DFT results

Within DFT-PBE, tetragonal GaN₄Sc₂Y (P4/mmm) (-1.5% biaxial strain in the (001) plane) is found to have a lattice strain Δd/d0 of the (001) planes of 1.082 %. orthorhombic ordered ZnSe₀.₅Te₀.₅ (Amm2) was studied in MS2, where its V/N equals 22.1 Å³ per atom. orthorhombic NaO₅V₂ (Pmmn) was studied in DFT-PBEsol, where its lattice parameter a equals 3.583 angstrom, its unit cell dimension b equals 11.28 angstrom, its unit-cell edge length c equals 4.844 angstrom, its volumetric mass density equals 3.476 g/cm^3, its ⟨dNN⟩ equals 1.819 angstrom and its d_min(V–first shell) equals 1.620 angstrom. When it is measured, a = 3.61 Å (X-ray diffraction, on the paper's own axes). When NaO5V2 (α', Pmn21) is measured, the density is 3.42 g/cm³ (directly measured density). Within DFT-PBE, orthorhombic CoFe₃Ni₄Pt₄ (Pmm2) is found to have a total magnetic moment per atom of 1.25 Bohr magnetons per atom. Within LAK, monoclinic N₄SiSnZn₂ (Pc) is found to have a direction-averaged hole mass mh (harmonic mean) of 0.662 m_0. Zn3S2Se (P3m1) (+3.6% biaxial strain in the (0001) plane) was studied in DFT-PBEsol, where its lattice strain Δd/d0 of the (0001) planes equals -2.222 %. BVO4 (I-4) was studied in DFT-PBE (remark: doubtful), where its direction-averaged hole mass mh (harmonic mean) equals 2.202 m_0. Within DFT-r2SCAN, Ti4Co7Ge3Si3 (R3m) (-2% biaxial strain in the (0001) plane) is found to have a V/N of 12.1 Å³ per atom. A freestanding sheet of Sc₂Se₄Zn was studied in DFT-r2SCAN, where its IP equals 5.57 eV. monoclinic CaCd₂Mg₂Se₆Zn (Cm) was studied in DFT (LDA), where its calculated direct band gap equals 1.299 eV. Within DFT (LDA), hexagonal ordered In₀.₅Ga₀.₅Se (P6̄m2) is found to have a V/N of 26.0 Å³ per atom. Within DFT-r2SCAN, monoclinic Nb₂P₃Ta (Cm) is found to have a V/N of 15.9 Å³ per atom. Within GFN1-xTB (tight binding), monoclinic ordered Hf₀.₂₅Ti₀.₇₅N (C2/m) is found to have a V/N of 9.4 Å³ per atom. Within DFT-HSE06, Hf3SnS8 (P-4m2) is found to have a calculated energy band gap of 0.21 eV. Within PBE+D3(BJ), trigonal Se₂V (P3̄m1) (remark: not the ground state) is found to have a N(E) within ~0.2 eV of EF of 0.646 states/eV per atom, a mean Fermi speed of 3.336 10⁵ m/s, a spin polarization near EF of 0.27 % and a maximum local spin moment of 0.485 Bohr magnetons. Within DFT-PBE, orthorhombic H₂ScTa (Pmmm) (remark: without LO-TO splitting) is found to have a top zone-centre optical mode of 1447 1/cm.